Computed values

* zinc monoxide (ZnO): RPBE average volume per atom 12.7 A^3/atom; vs experiment: volume 11.90 Å³/atom (293 K, diffraction)
* hcp elemental magnesium: PET-MAD-S 1.6 (machine-learned potential) average volume per atom 22.8 A^3/atom; vs experiment: volume 23.24 Å³/atom (diffraction)
* TaAs2 (I4/mmm): DFT-r2SCAN second-order elastic constant C13 89.28 GPa, second-order elastic constant C33 259.7 GPa, second-order elastic constant C44 70.40 GPa, Drude plasma energy ħω_p averaged over directions 8.353 eV, ab-plane unscreened plasma frequency 8.443 eV, intraband plasma frequency ωp (E ∥ c) 8.170 eV
* Ta (Im-3m): DFT (LDA) average volume per atom 17.1 A^3/atom; vs experiment: volume 18.01 Å³/atom (diffraction)